HfZr3O8 [Pmmm] (at 3 GPa) was studied in PET-MAD-S 1.6 (machine-learned potential), where its volume equals 10.8 Å³/atom.
Sr2SnPbO6 [P4/mmm] (at 4 GPa) was studied in DFT (PBE) (remark: doubtful), where its density of states within about 0.2 eV of the Fermi level equals 0.022 states/eV per atom.
Within DFT (PBE), RuCoPtNi [P4mm] (remark: doubtful) is found to have a magnetic moment of 0.00 μB/atom.
In experiments on unstrained Al4C3 (R-3m), the highest zone-centre phonon is 864.4 cm⁻¹ (powder, Raman). rhombohedral Al4C3 ((0001)-plane biaxial strain: +3%, cell clamped out of plane) was studied in DFT (PBEsol) (remark: without LO-TO splitting), where its highest zone-center phonon equals 843 cm-1.
Eu4CaO5 [I4/m] was studied in PBE+U, where its magnetic moment equals 2.80 μB/atom.
Within DFT-LDA, ordered Sn0.25Ge0.75 [P-4m2] is found to have a volume of 24.5 Å³/atom.
ordered W0.5Mo0.5O3 [P21/m] ((001)-plane biaxial strain: +3%, cell clamped out of plane) was studied in DFT (PBE) (remark: doubtful), where its energy relative to the unstrained cell equals 27.95 meV/atom.
Within DFT (PBE), Cd2AgSn2 [I41/amd] is found to have a density of states within about 0.2 eV of the Fermi level of 0.411 states/eV per atom.
A sheet of Sn2PtSSe5 (+4.5% biaxial strain in its plane) was studied in PBE0@PBE, where its calculated band gap equals 2.49 eV.
TiSiO4 [P2] (under uniaxial strain of -3.6% in the [010] direction, other dimensions fixed) was studied in DFT (PBEsol), where its calculated smallest direct gap equals 3.728 eV.
Within DFT-LDA, Y3NiAlS7 [P63] (AFM stacking of FM (0001) layers) is found to have a largest spin moment on one atom of 1.014 μB.
Within PET-MAD-S 1.6 (machine-learned potential), Si6Ge3CSn2 [P1] (biaxially strained by +3% in the (010) plane) is found to have a volume of 21.6 Å³/atom.
Within PET-MAD-S 1.6 (machine-learned potential), ScAlGaN3 [C2/c] is found to have a volume of 9.7 Å³/atom.
RuCoPd2Si8 [P4mm] (+3% biaxial strain in the (001) plane) was studied in DFT (PBEsol), where its volume equals 14.8 Å³/atom.
Within BLYP+U, Li2TaVO6 [P4/m] (remark: doubtful) is found to have a hole mass (harmonic mean over directions) of 1.934 m_e.
As measured, GaP (F-43m) has a bulk modulus of 89.3 GPa. wurtzite GaP [P63mc] was studied in BLYP+D3, where its bulk modulus equals 71 GPa.